Simulation summary

HSE06 predicts that the (100) surface of PtNi8 intermetallic (space group No. 139) (7.5 Å film) (remark: doubtful: the cells may be in different spin or electronic states, so their differences needn't come from the stated change) has a magnetization M of 0.8 μ_B/atom.
HSE06 predicts that the (100) surface of Sr2CuCrO3S (space group P4/nmm) (9.7 Å film) has a magnetization M of 0.4 μ_B/atom.
Measurements on YTiO3 (Pnma) find a saturation moment per atom of 0.166 μB (single crystal). MS1 gives YTiO3 (space group R3c) a magnetization M of 0.2 μ_B/atom.
LDA predicts that the (11-20) surface of zirconium iron antimonide (ZrFeSb) (space group No. 186) (10.8 Å film) has a magnetization M of 0.4 μ_B/atom.
BEEF-vdW predicts that the (001) surface of molybdenum vanadium oxide (Mo2VO6) (space group No. 136) (4.2 Å film) has a magnetization M of 0.3 μ_B/atom.
HSE12 predicts that the (110) surface of MnCo4 intermetallic (space group No. 87) (7.7 Å film) has a magnetization M of 2.4 μ_B/atom.
r2SCAN+rVV10 predicts that Nb5CrMn4 intermetallic (space group No. 123) has a magnetization M of 0.1 μ_B/atom.
PBEsol predicts that MnFe4Ni intermetallic (space group No. 38) has a magnetization M of 1.9 μ_B/atom.
PBEsol predicts that the (10-10) surface of gadolinium lanthanum oxide (GdLa2O3) (space group No. 164) (6.1 Å film) has a magnetization M of 1.2 μ_B/atom.
HSE06 gives the (11-20) surface of Fe2Si (space group P-3m1) (7.8 Å film) a magnetization M of 1.7 μ_B/atom.
r2SCAN predicts that the (110) surface of HfVAu4 intermetallic (space group No. 123) (4.9 Å film) has a magnetization M of 0.4 μ_B/atom.
In the lab, VPt3 (Pm-3m) shows a saturation moment per atom of 0.025 μB (4.2 K, high-field magnetization to 150 kOe). r2SCAN predicts that VPt3 (space group Pm-3m) has a magnetization M of 0.3 μ_B/atom.
BEEF-vdW predicts that neodymium rhodium phosphide (NdRh2P2) (space group No. 129) has a magnetization M of 0.7 μ_B/atom.
PBEsol predicts that strontium uranium copper sulfide (Sr2UCu2S5) (space group No. 12) has a magnetization M of 0.2 μ_B/atom.
LDA gives the (311) L12 MnPt3 surface (7.0 Å film) a magnetization M of 1.1 μ_B/atom.
PBEsol predicts that a (100) film of LaCoNiP2 (about 8 Å thick, with Gd for the outermost La) has a magnetization M of 0.7 μ_B/atom.
r2SCAN gives the (11-20) surface of Co3NiCu3 (space group R3m) (3.7 Å film) a magnetization M of 0.9 μ_B/atom.
PBEsol gives the (101) surface of praseodymium silver antimonide (PrAgSb2) (space group No. 129) (4.0 Å film) a magnetization M of 0.6 μ_B/atom.
HSE06 gives a (10-10) film of Mn2AlO6 (about 8 Å thick (on the ordered crystal's own axes), with Fe for the outermost Mn) a magnetization M of 0.7 μ_B/atom.
PBEsol+U gives SrCoAsO6 (space group P312) a magnetization M of 0.2 μ_B/atom.
HSE06+D3 gives a 2D form of CoC4N2H8O4 (space group No. 12) (1 layer) a magnetization M of 0.2 μ_B/atom.
r2SCAN+D3(BJ) gives a sheet of Zr2VS4Te2 (space group Cm) (1 layer) a magnetization M of 0.2 μ_B/atom.
HSE06 predicts that the (100) B2Fe2La3N3 surface (space group No. 139) (7.3 Å film) has a magnetization M of 0.5 μ_B/atom.
HSE06 gives a (111)-cut slab of potassium vanadium bromide (K2VBr6) (about 12 Å thick (on the ordered crystal's own axes), with Cs for the outermost K) a magnetization M of 0.1 μ_B/atom.